First-principles data

MACE-MPA-0+D3(BJ) (machine-learned potential) run on Ba2CaO9Ti3 in P4/mmm finished: softest optical mode frequency at q = 0 (negative if unstable) = -152.8 1/cm
HSE06 run on Cd4SSe2Te in Pmm2 finished: computed lowest direct bandgap = 1.162 eV
GGA-PBE run on B2 AgMg finished: lattice parameter along the a axis = 3.333 Å, density = 5.925 g/cm³, nearest-neighbor distance averaged over all atoms = 2.887 Å, shortest Mg nearest-neighbour distance = 2.887 Å, distance from magnesium to the furthest atom in its first coordination sphere = 2.887 Å [expt.: a = 3.311 Å (diffraction), density = 6.07 g/cm³ (beta', single crystal, 200 K)]
GGA-PBEsol run on NbO10Ta3 in Amm2, -1.2% (001) biaxial strain finished: electron effective mass m* = 0.95 m_0